According to r²SCAN, CsCoC4O4 (space group I-4) has a cell length a of 8.325 Å, a cell length c of 5.312 Å, a D_calc of 2.741 g/cm^3, a mean NN distance of 1.423 Å, a shortest Co–neighbor distance in the first coordination shell of 1.739 Å and a maximum first-shell Co–neighbour separation r_max of 1.739 Å.
According to SCAN, BaAgAuSiTe3Se (space group P1) has a calculated lowest direct bandgap of 0.528 eV.
At the PBEsol level, Ca2ZnSb2 (space group C2/m) (+2% biaxial strain in the (010) plane) shows a density of states within about 0.2 eV of the Fermi energy of 0.176 states/eV per atom, a total energy per atom referenced to zero strain of 5.272 meV atom⁻¹ and a mean in-plane stress σ∥ (positive = tensile) of 1.552 GPa.
At the r²SCAN level, rhodium aluminide (space group P213) (fixed PdAl cell) shows a polycrystalline P-wave velocity of 5.886 km/s, a polycrystalline transverse sound velocity of 3.219 km/s and a Debye temperature derived from elastic moduli of 439.4 K.
At the r²SCAN level, cobalt copper arsenide (CoCuAs) (space group F-43m) shows a c44 of 45.47 GPa, a Poisson's ratio from the Hill-averaged bulk and shear moduli of 0.402, a polycrystalline P-wave velocity of 4.930 km/s, a polycrystalline transverse sound velocity of 1.999 km/s and a Debye temperature derived from elastic moduli of 281.2 K.
At the r²SCAN level, Ga3B5N6Sb2 (space group Pm) (remark: doubtful: it relaxed to a cell whose proportions differ from the given one's by over 8%) shows a density of states within about 0.4 eV of the Fermi energy of 0.072 states/eV per atom.
At the MACE-MPA-0 (machine-learned potential) level, Cr6RuPd (space group Pm-3) shows a volume per atom of 12 Å³/atom.
According to MACE-MPA-0 (machine-learned potential), potassium tantalum oxide (KTaO2) (space group P63/mmc) has a G_VRH of 78.62 GPa, an isotropic Young's modulus in the Voigt–Reuss–Hill (VRH) scheme of 198.2 GPa, a c11 of 293.1 GPa, a c12 of 127.0 GPa, a c13 of 47.93 GPa and a c33 of 236.5 GPa.
At the r2SCAN+D3(BJ) level, titanium platinum selenide (TiPtSe4) (space group P2/m) (fixed TiPtS4 cell) shows a density of states within about 0.2 eV of the Fermi energy of 0.177 states/eV per atom.
At the PET-OMAD-S (machine-learned potential) level, palladium aluminum antimonide (Pd6AlSb) (space group Cmmm) shows a G_VRH of 65.66 GPa, an isotropic Young's modulus in the Voigt–Reuss–Hill (VRH) scheme of 174.5 GPa, an ω_max(Γ) of the simulation cell of 232.1 1/cm, a relative energy vs. P4/mmm ordering of 0.011 meV atom⁻¹, a Poisson's ratio from the Hill-averaged bulk and shear moduli of 0.329 and a polycrystalline P-wave velocity of 4.862 km/s.
At the PBEsol level, Pb4Cd2Te5Se (space group C2/m) (-2% biaxial strain in the (001) plane) shows a volume per atom of 30 Å³/atom.
At the LDA level, palladium ditelluride (space group P-3m1) (-3% equibiaxial strain in (10-10)) shows a volume per atom of 23 Å³/atom. In experiments on unstrained PdTe2 (P-3m1), the volume is 23.90 Å³/atom (113 K, diffraction).
According to HSE06, iron platinum nickel nitride (Fe2PtNiN) (space group P4/mmm) (pressurized to 15 GPa) has a magnetic moment per atom of 1.4 μB per atom.
At the HSE06 level, MnRuRhGa intermetallic (space group R3m) (pressurized to 12 GPa) shows a volume per atom of 13 Å³/atom.
At the r²SCAN level, vanadium ditelluride (space group R3m) (pressurized to 0.5 GPa) shows a density of states within about 0.2 eV of the Fermi energy of 0.257 states/eV per atom, a Fermi velocity averaged over the Fermi surface of 2.033 10⁵ m/s, a spin polarization around the Fermi energy of 69.50 % and a maximum atom-resolved spin moment of 1.254 μ_B.
According to optB88-vdW, Cs2SeI6 (space group Fm-3m) has a bulk elastic modulus of 14 GPa.
According to PBEsol, MnAg3 intermetallic (space group I4/mmm) (remark: not the ground state) has a density of states within about 0.2 eV of the Fermi energy of 0.525 states/eV per atom, a spin polarization around the Fermi energy of -46.48 % and a maximum atom-resolved spin moment of 4.155 μ_B.
At the r²SCAN level, InGa2 intermetallic (space group I4/mmm) (+3% [100] uniaxial strain, lateral dimensions fixed) (remark: doubtful: the k-mesh, or the interpolation on it, may be too coarse) shows a density of states within about 0.2 eV of the Fermi energy of 0.367 states/eV per atom, a Fermi velocity averaged over the Fermi surface of 12.07 10⁵ m/s, a total energy per atom referenced to zero strain of 4.653 meV atom⁻¹ and a uniaxial stress σ (positive in tension) of 1.899 GPa.
At the LAK level, InAl4AsPSb3 (space group P1) (P1 ordering, 80% unlike pairs) shows a directionally averaged hole effective mass (harmonic mean) of 0.250 m_0.
At the HSE12 level, MgCdY6Sn4 (space group P4/mmm) shows a calculated bandgap of 0.0 eV.
According to MACE-MPA-0 (machine-learned potential), MnPt14Sn intermetallic (space group P4/mmm) has a volume per atom of 16 Å³/atom.
According to r²SCAN, Cu3SbSe4 (space group Fmm2) has a density of states within about 0.4 eV of the Fermi energy of 0.336 states/eV per atom.
According to mBJ, tetragonal thallium indium ditelluride ((100) in-plane biaxial strain of -3%, no out-of-plane cell relaxation) has a calculated bandgap of 0.9 eV. As measured, unstrained TlInTe2 (I4/mcm) has a band gap of 0.86 eV (indirect).
At the r2SCAN+SOC level, indium(I) bromide (space group Fm-3m) shows a volume per atom of 36 Å³/atom. In experiments on InBr (Cmcm), the volume is 32.67 Å³/atom (diffraction).
At the LDA level, Ca2Au10AlGa intermetallic (space group P-4m2) shows a density of states within about 0.4 eV of the Fermi energy of 0.344 states/eV per atom.
At the r2SCAN+D3(BJ) level, C6H9N5Pd (space group P-1) (pressurized to 4 GPa) shows a cell length a of 6.141 Å, a lattice parameter b of 6.948 Å, a cell length c of 8.499 Å, a D_calc of 2.461 g/cm^3, a mean NN distance of 1.141 Å and a shortest H–neighbor distance in the first coordination shell of 1.016 Å. Experiment gives C6H9N5Pd (P-1) a = 6.906, b = 7.371, c = 8.784 Å (150 K, X-ray diffraction, on the paper's own axes).
According to SCAN, Ta4Pt5 (space group I4/mmm) has a calculated bandgap of 0.0 eV.
At the HSE06 level, K4Cu2AsSb (space group Amm2) (uniaxial [100] strain of -1%) shows a volume per atom of 31 Å³/atom.
At the r²SCAN level, In3Al3P4As2 (space group P3m1) (+1% equibiaxial strain in (0001)) shows a volume per atom of 24 Å³/atom.
According to HSE06+D3(BJ), vanadium disulfide (space group Fmm2) has a magnetic moment per atom of 0.3 μB per atom.
At the HLE16 level, Pb3MgS4 (space group P4/mmm) (+2% biaxial strain in the (001) plane) shows an electron effective mass of 0.27 m_0.
According to HSE06, SnGe5N8 (space group F-43m) (fixed SnSi5N8 cell) has a bulk elastic modulus of 444 GPa.